First-principles data

Calculations on CdI2-type platinum diselenide (pressure: 1 GPa) with vdW-DF-cx yield a lowest optical phonon at the zone centre (negative if imaginary) of 170.5 cm⁻¹.
Calculations on LiAgSnSb2 [P-4m2] with PBEsol yield a calculated band gap of 0.00 eV.
With LDA, we obtain for Ni2BiBr [R-3m] (pressure: 2 GPa) a density of states within about 0.2 eV of the Fermi level of 0.618 states/eV per atom and a mean Fermi velocity of 3.895 10⁵ m/s.
Calculations on Li2TaNbO6 [R-3] ([11-20]–[1-100] shear strain: +3.38%) with HSE06@PBE (remark: doubtful: the k-points may have missed a band edge, or a crossing of bands) yield a calculated band gap of 4.70 eV.
Calculations on fluorite calcium fluoride (-0.5% biaxial strain parallel to (111)) with LDA yield a mean electron effective mass of 0.55 m_e.
Calculations on FeB-type titanium monosilicide [Pnma] (pressure: 2.5 GPa) with LDA yield a density of states within about 0.2 eV of the Fermi level of 0.285 states/eV per atom.
With Stillinger-Weber (force field), we obtain for ordered ZnS0.5Se0.5 [P-4m2] (remark: without LO-TO splitting) a highest zone-center phonon frequency of 441 cm-1.
With PET-OMAD-S (machine-learned potential), we obtain for Sc3Y2N5 [I4/mmm] (remark: without LO-TO splitting) a highest zone-center phonon frequency of 644 cm-1.
With PBE, we obtain for PdAgCuIn [P3m1] (remark: doubtful: it includes the strain energy of another functional's geometry) a formation energy of 0.01 eV/atom.
With PET-OMat-S (machine-learned potential), we obtain for Ti3V3C2N4 [C2/m] a formation energy of -1.18 eV/atom.
With PBE, we obtain for HfTi2VSi4 [Pmmm] a volume of 15.0 Å³/atom.
Calculations on 3C-SiC [F-43m] with GW (G₀W₀@LDA) yield a calculated smallest direct gap of 5.674 eV. In experiments on it, the smallest direct gap is 5.8 eV (3C, X5v-X1c critical point transition, assigned with band calculation, reflectivity).
Calculations on TiFeO3 [R3c] (-1% biaxial strain parallel to (0001)) with MACE-MPA-0 (machine-learned potential) yield a volume of 11.0 Å³/atom. Experimentally, unstrained TiFeO3 (R-3) has a volume of 10.53 Å³/atom (diffraction).
Calculations on Ga5Te3S2 [I4/mmm] (at 2 GPa) with LDA yield a density of states within about 0.2 eV of the Fermi level of 0.334 states/eV per atom.
With LDA, we obtain for PbBrI [P3m1] (+0.8% biaxial strain parallel to (0001)) (remark: without LO-TO splitting) a highest zone-center phonon frequency of 130 cm-1.
With MACE-MPA-0 (machine-learned potential), we obtain for Pb2TeS5 [C2/c] a volume of 25.7 Å³/atom.
With PET-OMAD-S+D3(BJ) (machine-learned potential), we obtain for orthorhombic bismuth trifluoride (-1% biaxial strain parallel to (001)) a volume of 13.0 Å³/atom. Measurements on unstrained BiF3 (Fm-3m) find a volume of 12.09 Å³/atom (295 K, diffraction).
With PBE, we obtain for ordered Zr0.75Ti0.25O2 [I-42m] (+0.75% biaxial strain parallel to (001)) a lattice constant a of 5.108 Å, a lattice constant c of 10.51 Å, a density of 5.444 g/cm³, a mean distance to the nearest neighbour of 1.996 Å, a shortest distance from Ti to its first shell of neighbours of 1.864 Å and a longest distance from Ti to its first shell of neighbours of 1.864 Å.
With HSE06, we obtain for cubic cesium manganese fluoride (fixed CsCdF3 cell) a largest spin moment on one atom of 4.394 μB. Experiment gives unstrained CsMnF3 (Pm-3m) an ordered moment of 4.77 μB (for Mn, 10 K, neutron powder diffraction).
Calculations on a nanosheet of ZrMoS4 (biaxial strain ε_∥ = +1.2%) with PBE yield an energy relative to the unstrained cell of 3.708 meV/atom and a mean in-plane stress, positive in tension of 1.451 N/m.
With EAM (force field), we obtain for Ti2TaMo3 [Cmmm] (+2% biaxial strain parallel to (001)) a volume of 17.0 Å³/atom.
Calculations on CuNi3Ag2Sn2 [Pmm2] with SevenNet-l3i5 (machine-learned potential) (remark: without LO-TO splitting) yield a highest zone-center phonon frequency of 216 cm-1.
Calculations on CoCu [Pm-3m] (fixed CoPd cell) with SCAN yield a net magnetic moment of 1.04 μB/atom.
With AM05, we obtain for ordered Sn0.25Si0.25Ge0.5 [R-3m] a density of states within about 0.2 eV of the Fermi level of 0.203 states/eV per atom.